Q: What does r²SCAN give for cesium hexachlorotitanate (Fm3̄m) ((001)-plane biaxial strain: +1.6%)?
A: The ρ_calc is 3.136 g/cm^3, the avg. NN distance rNN is 2.645 Å, the distance from chlorine to the closest atom in its first coordination shell is 2.350 Å, the largest Cl–ligand distance in the first coordination shell is 2.360 Å and the strain component in the direction normal to (001) is -1.580 %.
In the lab, unstrained Cs2TiCl6 (Fm-3m) shows a density of 3.28 g/cm³ (298 K).

Task: estimate the GGA-PBEsol result for NaCl-type strontium telluride.
Answer: mean atomic volume 36.2 A^3/atom

Q: What does SevenNet-l3i5 (machine-learned potential) give for Mo2CSi (P-6m2)?
A: The mean atomic volume is 12.7 A^3/atom.

Q: What does r²SCAN give for niobium zirconium nitride (NbZrN₂) (P4/nmm) (in the HfZrN₂ lattice)?
A: The avg. NN distance rNN is 2.212 Å and the ⟨d⟩ from the Nb site to its 6 NNs is 2.277 Å.

Q: What does PET-OMat-S (machine-learned potential) give for TiMoAl2 (I4/mmm)?
A: The mean atomic volume is 15.6 A^3/atom.

Q: What does optB88-vdW give for gallium aluminum nitride (GaAl₂N₃) (I4̄m2)?
A: The computed smallest direct gap is 3.138 eV.
Measurements on GaAl2N3 (alloy, P63mc) find a band gap of 4.87 eV (film, optical transmittance and reflectance).

Q: What does GGA-PBE give for intermetallic PtRuAgAl (I4̄m2) (in the TiRuAgAl lattice)?
A: The mean density of states in a window of roughly ±0.2 eV centred on EF is 0.942 states/eV per atom, the average vF is 3.328 10⁵ m/s and the spin polarization near the Fermi level is -14.04 %.

Q: What does GGA-PBEsol give for mercury telluride (F4̄3m) (under an applied pressure of 4 GPa)?
A: The bulk modulus B is 63 GPa.
Measurements on HgTe (zincblende, F-43m) at ambient pressure find a bulk modulus of 43 GPa.

Task: estimate the GGA-PBE result for cubic boron arsenide ((111)-plane biaxial strain: -2.4%).
Answer: mean atomic volume 13.4 A^3/atom
In the lab, unstrained BAs (F-43m) shows a volume of 13.63 Å³/atom (diffraction).

Q: What does rSCAN give for rhombohedral silver antimony telluride?
A: The average vF is 6.131 10⁵ m/s.

Task: estimate the revPBE result for titanium tungsten aluminum carbide (TiWAlC) (P6̄m2).
Answer: mean atomic volume 13.7 A^3/atom

Q: What does r²SCAN give for Al4PN3 (R3m)?
A: The formation energy from the elements is -1.16 eV atom⁻¹.

Q: What does GGA-PBEsol give for intermetallic NbCo₂Cu (P4/mmm) (in the NbCo₂Al lattice)?
A: The (ρλ)_ab is 5.321 10⁻¹⁶ Ω m² and the c-axis resistivity–mean free path product is 6.410 10⁻¹⁶ Ω m².

Task: estimate the GGA-PBEsol result for palladium gold tin antimonide (PdAuSnSb) (P3m1).
Answer: ρ(300 K) 14.6 μΩ-cm

Q: What does PET-MAD-S 1.6 (machine-learned potential) give for intermetallic Ag₂CuAl (I4̄m2)?
A: The bulk modulus B is 104 GPa.

Task: estimate the GGA-PBEsol result for potassium fluoride (Fm3̄m) ((001)-plane biaxial strain: +1%).
Answer: mean atomic volume 19.0 A^3/atom
Measurements on unstrained KF (Fm-3m) find a volume of 19.11 Å³/atom (diffraction).